DFT results

BaSrMg2 (space group P4/mmm) by hybrid DFT (HSE06) → vL (polycrystal) 3.464 km s⁻¹, speed of sound (shear waves, polycrystal) 2.089 km s⁻¹, elastic Debye temperature θD 201.5 K
Cd3PbSe2Te2 (space group Amm2) by evGW0@r²SCAN → calculated band gap 1.54 eV
Zr2HfN3 (space group Immm) by DFT (r2SCAN) → V/N 11.9 Å^3/atom
KCl2 (space group I4/mmm) by DFT (r2SCAN) → V/N 32.4 Å^3/atom
AgCaSrP (space group F-43m) by mTASK → CBM effective mass 0.20 m_e
hcp gold (space group P63/mmc) by DFT (r2SCAN) → D_calc 18.62 g cm⁻³, mean distance to the closest neighbouring atom 2.885 Å, a-axis length 2.885 Å, cell length c 4.872 Å, mean Au-site bond distance (CN = 12) 2.918 Å; vs expt.: a = 2.9, c = 4.88 Å (diffraction); Au (ccp, Fm-3m): density 19.32 g/cm³ (293 K)
PtCu3 (space group Pm-3m) by hybrid DFT (HSE06) → D(E) averaged from about 0.4 eV below to about 0.4 eV above EF 0.249 states/eV per atom, ω_max(Γ) of the simulation cell 236.3 cm^-1
SnZr3H (space group Pm-3m) by MACE-MPA-0 (machine-learned potential) (remark: doubtful: the cell is unstable against strain in DFT) → B0 133 GPa
Ti6CO2 (space group P-31m) by DFT (PBEsol) → calculated band gap 0.00 eV
Cd4Hg2S3Se3 (space group P3m1) by SevenNet-0 (machine-learned potential) → B0 46 GPa
AlGaCdSSe3 (space group P1), (001) biaxial strain, ε∥ = +2%, ε⊥ = 0 by SevenNet-0 (machine-learned potential) → E_strain 3.999 meV atom⁻¹, mean in-plane normal stress in the tension-positive convention 1.189 GPa
Li4Cs2Br5Cl (space group I-42m) by DFT (PBEsol) → calculated band gap 4.62 eV
PtPdK4S4 (space group Cm) by DFT (r2SCAN) → ω_max(Γ) of the simulation cell 351.4 cm^-1, mixing enthalpy with respect to Cmc21 K2PtS2 and Cmc21 K2PdS2 0.019 meV atom⁻¹
AlGa3PAs3 (space group Pmm2), under uniaxial strain of +0.75% in the [010] direction by vdW-DF3-opt1 → calculated lowest direct band-gap energy E_dir 0.781 eV
AuAg3Ca2 (space group R-3m), at the lattice parameters of Ca2Pd3Au by hybrid DFT (HSE06) (remark: without LO-TO splitting) → highest phonon wavenumber at q = 0 (without LO–TO splitting) 245 cm^-1
SnZn2SeS3 (space group Cm) by r²SCAN+SOC → heat of formation -0.72 eV atom⁻¹
TiNa2TeO6 (space group Fm-3m) by DFT (r2SCAN) → V/N 11.3 Å^3/atom
CuMg2Ba (space group R3m) by DFT (r2SCAN) → phonon resistivity ρph perpendicular to c at T = 300 K 23.79 μΩ·cm, phonon-induced electrical resistivity in the c direction at 300 K 64.05 μΩ·cm, electron-phonon coupling constant λ 0.485, mean free path of electrons at 300 K 5.639 nm
Ta3NaLi2O9 (space group P-3m1) by DFT (PBEsol) → CBM effective mass 0.42 m_e
CdLiRbO2 (space group C2/m), (001) biaxial strain, ε∥ = +3%, ε⊥ = 0 by DFT (r2SCAN) → lowest zone-center optical phonon frequency (negative if imaginary) 50.78 cm^-1, orientationally averaged electronic relative permittivity εr,∞ 3.540, directionally averaged long-wavelength refractive index 1.881
LiZnH3 (space group R-3c) by DFT (PBEsol) → heat of formation -0.09 eV atom⁻¹
Nb2GaLuO8 (space group Cm) by DFT (PBEsol) → B0 159 GPa
ScZnAgSe3 (space group Cm) by vdW-DF-cx → calculated lowest direct band-gap energy E_dir 1.263 eV
CuAg2Pt3 (space group P-3m1), under uniaxial strain of +1% in the [11-20] direction by PET-MAD-S 1.6 (machine-learned potential) (remark: without LO-TO splitting) → highest phonon wavenumber at q = 0 (without LO–TO splitting) 236 cm^-1
ordered Sr0.75Ca0.25Se2 (space group P2), under uniaxial strain of +0.8% in the [001] direction by hybrid DFT (HSE06) (remark: without LO-TO splitting) → highest phonon wavenumber at q = 0 (without LO–TO splitting) 263 cm^-1
Pb3S2Se (space group I4/mmm), at 2 GPa by DFT (PBEsol) → V/N 25.8 Å^3/atom
CuPt2LaSi2 (space group P-3m1), at the lattice parameters of LaPt2PdSi2 by WC → D(E) averaged from about 0.2 eV below to about 0.2 eV above EF 0.550 states/eV per atom
TlRb2PO4 (space group I-42m) by DFT (PBEsol) → lowest zone-center optical phonon frequency (negative if imaginary) -47.84 cm^-1, orientationally averaged electronic relative permittivity εr,∞ 3.361, directionally averaged long-wavelength refractive index 1.833, birefringence (ne − no) 0.146
IrNb7 (space group I4/mmm) by PET-OMat-S (machine-learned potential) → lowest zone-center optical phonon frequency (negative if imaginary) 113.7 cm^-1
TiSnS2Se2 (space group P3m1) by rVV10 (remark: doubtful: the gap is so narrow that the bands may be crossed or inverted) → calculated lowest direct band-gap energy E_dir 0.203 eV
Al4PAs2Sb (space group P-4m2) by DFT (r2SCAN) (remark: without LO-TO splitting) → highest phonon wavenumber at q = 0 (without LO–TO splitting) 418 cm^-1
Sr2BN2I (space group R-3m) by PET-OMat-S (machine-learned potential) → lowest zone-center optical phonon frequency (negative if imaginary) 45.80 cm^-1, Tr(κL)/3 at 300 K 3.294 W/m-K, κ_lat ⊥ c at 300 K 4.146 W/m-K, lattice contribution to the c-axis thermal conductivity at 300 K 1.589 W/m-K, directionally averaged lattice thermal conductivity at 300 K without isotope scattering 3.307 W/m-K